Computed values

Calculations on CH7Ga3O in P-1 ((010)-plane biaxial strain: -1.2%) with r2SCAN0 yield a calculated direct band gap of 4.694 eV.

Calculations on PbMg7S6Se2 in P3m1 with PET-MAD-S 1.6 (machine-learned potential) (remark: without LO-TO splitting) yield a highest-frequency Γ mode without LO–TO splitting of 387 cm-1.

Calculations on NbCrP (niobium chromium phosphide) in P-62m with PBEsol+DMFT yield a maximum dynamically screened moment of a d shell in the paramagnetic state of 0.435 μ_B, a largest instantaneous d-electron local moment of 1.972 μ_B and a quasiparticle mass enhancement of 1.375.

Calculations on PdSnF6 in R-3m with DFT (PBEsol) (remark: without LO-TO splitting) yield a highest-frequency Γ mode without LO–TO splitting of 565 cm-1.

Calculations on V8CrMo3 intermetallic in C2/m (+1.5% (100) biaxial strain, out-of-plane dimension fixed) with DFT (PBEsol) yield a density of electronic states g(E) within roughly 0.4 eV on either side of the Fermi level of 1.207 states/eV per atom, an energy difference ΔE with respect to the unstrained lattice of 9.320 meV per atom and an average in-plane normal stress (+ tensile, − compressive) of 6.940 GPa.

With TASK, we obtain for B2PAs in I-42d (-0.8% uniaxial strain along [001]) a me* of 0.28 mₑ.

With HSE06 hybrid DFT, we obtain for MnCo2Ge (manganese cobalt germanide) in Fm-3m (+3% (001) biaxial strain, out-of-plane dimension fixed) a density of electronic states g(E) within roughly 0.2 eV on either side of the Fermi level of 0.462 states/eV per atom, a spin polarization near the Fermi level of -35.75 % and a maximum local spin moment of 3.793 μ_B. As measured, unstrained MnCo2Ge (Fm-3m) has an ordered moment of 3.25 μB (for Mn, XMCD).

With DFT (PBEsol), we obtain for Mn4GaAl3 in Pmmm (spins alternating (010) planes) a magnetic moment of 0.00 μB per atom.

Calculations on IrNi5 intermetallic in P-62m with vdW-DF-cx yield a magnetic moment of 0.58 μB per atom.

With r2SCAN meta-GGA, we obtain for La8Pd2Se2S3O in C2/m (at a pressure of 1.5 GPa) a mean atomic volume of 25.4 Å³ per atom.

Calculations on Ag6Si2O7 in P2/c (+1.5% strain applied along the [010] axis) with GW (G0W0 from PBEsol) yield a calculated direct band gap of 1.405 eV and a 50th-percentile optical transition energy of 6.842 eV.

With r2SCAN meta-GGA, we obtain for TiSi2-type TiGe2 ((010)-plane biaxial strain: +0.5%) a longest Ge–X distance (X = first-shell neighbor) of 2.923 Å and a (010) out-of-plane strain of -0.140 %.

With SG4, we obtain for Ni3AgCuGa3 intermetallic in Pmm2 a density of electronic states g(E) within roughly 0.2 eV on either side of the Fermi level of 0.493 states/eV per atom.

With BEEF-vdW, we obtain for ordered Ge0.2Sn0.8S0.4Te0.6 in I4/mmm (remark: doubtful: it includes the strain energy of another functional's geometry) a formation energy of -0.24 eV atom⁻¹.

Calculations on SrTiH4 in R-3m (at 6 GPa) with r2SCAN meta-GGA yield a density of electronic states g(E) within roughly 0.2 eV on either side of the Fermi level of 0.303 states/eV per atom.

With HSE06+D3, we obtain for SiBr4 in I-43m (remark: doubtful) a me* of 1.25 mₑ.

With vdW-DF2, we obtain for Sr4AuCd3 intermetallic in Pmm2 a density of electronic states g(E) within roughly 0.2 eV on either side of the Fermi level of 0.758 states/eV per atom.

With r2SCAN meta-GGA, we obtain for MgBe2Zn2S5 in R3m (R3m order with 40% unlike pairs) a mean atomic volume of 18.1 Å³ per atom.

Calculations on Ag2ZnGeSe2Te2 in C2 (on the lattice of Ag2ZnSiSe2Te2) with r2SCAN meta-GGA yield a mean nearest-neighbor separation of 2.512 Å and an average Ge-site bond length (4 nearest neighbors) of 2.500 Å.

With PET-OMAD-S (machine-learned potential), we obtain for In3Ga2BAs6 in P3m1 a mean atomic volume of 23.9 Å³ per atom.

With DFT-LDA, we obtain for ZnY2GeN4 in I-42m a me* of 0.25 mₑ.

Calculations on Ta2Ir5RuGe4 in I4/mmm (+0.8% biaxial strain in the (001) plane) with HSE06 hybrid DFT yield a calculated bandgap energy of 0.00 eV.

With r2SCAN meta-GGA, we obtain for Fe2RuMn3Ni2 intermetallic in R3m (remark: doubtful) a formation energy of 0.11 eV atom⁻¹.

With rVV10, we obtain for β-acetonitrile (C2H3N) in Cmc2_1 (at a pressure of 6 GPa) a mean atomic volume of 7.5 Å³ per atom. As measured, C2H3N (Cmc21) at ambient pressure has a volume of 10.74 Å³/atom (206 K, diffraction).